DFT results

1. trigonal Nb3VC2N2 [P3m1]: SevenNet-l3i5 (machine-learned potential) shear modulus (Hill average) 104.3 GPa, Young's modulus (Hill average) 277.6 GPa, elastic constant C11 395.4 GPa, elastic constant C12 198.4 GPa, elastic constant C13 174.4 GPa, elastic constant C33 596.9 GPa
2. W3S4Se2 [Cm], sheet, 4 layers: DFT-LDA (remark: doubtful) electron affinity 3.74 eV
3. rhombohedral Hf2CN (11-20) surface [R-3m], film 8.1 angstroms in thickness: r2SCAN meta-GGA mean distance to the nearest neighbour 2.175 Å, distance between the film's outermost nuclei 6.464 Å, shortest distance between two atoms 2.078 Å
4. tetragonal KAuF4 [I4/mcm], Se substitutional on F (Se_{F}), 1 in every 16 substituted: revPBE (remark: doubtful: it includes the strain energy of another functional's geometry) substitution energy 3.39 eV
5. trigonal ZnSiP2 (11-20) surface [P3m1], film 9.5 angstroms in thickness: PET-OMat-S (machine-learned potential) surface energy 0.48 J/m²
6. rock-salt TiN (001) surface, film 6.3 angstroms in thickness: DFT (PBEsol) work function 2.90 eV [measured: TiN (Fm-3m): work function = 4.7 eV]
7. orthorhombic MgGe5O6 [Pmm2]: r2SCAN meta-GGA mean electron effective mass 0.45 electron masses
8. monoclinic ordered In0.6Ga0.4P0.6As0.4 [Cm], neutral P antisite on the As site (P_{As}) (site 1 of 2), 30 atoms per supercell, pure elements as reference: r²SCAN+SOC (remark: doubtful: it includes the strain energy of another functional's geometry) formation energy 0.01 eV
9. B2 RuAl: DFT (PBEsol) lattice constant a 2.976 Å, density 8.066 g/cm³, mean distance to the nearest neighbour 2.577 Å, shortest distance between two atoms 2.577 Å [measured: a = 2.992 Å (diffraction), density = 7.87 g/cm³ (CsCl type (B2), theoretical density)]
10. In4SiGe3O14 [R-3m]: PBE+D3(BJ) (remark: doubtful: it includes the strain energy of another functional's geometry) energy of mixing from In2Ge2O7 and In2Si2O7 in the Fd-3m structure -0.673 meV/atom
11. cubic ordered Hf0.75Ti0.25N [Pm-3m]: DFT-LDA density of states within about 0.4 eV of the Fermi level 0.361 states/eV per atom, shear modulus (Hill average) 185.2 GPa, Young's modulus (Hill average) 461.3 GPa, energy of mixing from TiN and HfN in the Fm-3m structure 25.52 meV/atom, Poisson's ratio (Hill average) 0.246, longitudinal speed of sound in a polycrystal 6.662 km/s
12. monoclinic Na2CoSnO4 [C2/m], neutral vacant Sn site (Va_{Sn}), periodic cell with 32 atoms: DFT (PBE) mean outward shift of the defect site's first shell of neighbours 0.259 Å, largest shift of a host atom 0.343 Å
13. calcite-type FeBO3, Mg substitutional on Fe (Mg_{Fe}), 1 in every 8 substituted: PBEsol+U net spin moment of the cell 3.999 μB, largest spin moment on one atom 4.266 μB
14. trigonal LaAgZnAs2 (11-20) surface [P3m1], film 6.4 angstroms in thickness: DFT (PBEsol) electron affinity 3.54 eV
15. AuAg, (11-20)-cut slab, roughly 9 Å in thickness, a {110} face of the cubic parent, outermost silver substituted with lithium: DFT (PBE) work function 3.84 eV
16. orthorhombic Cd3SeS2 [Imm2]: optB88-vdW (remark: doubtful: it includes the strain energy of another functional's geometry) energy of mixing from CdSe and CdS in the F-43m structure 3.324 meV/atom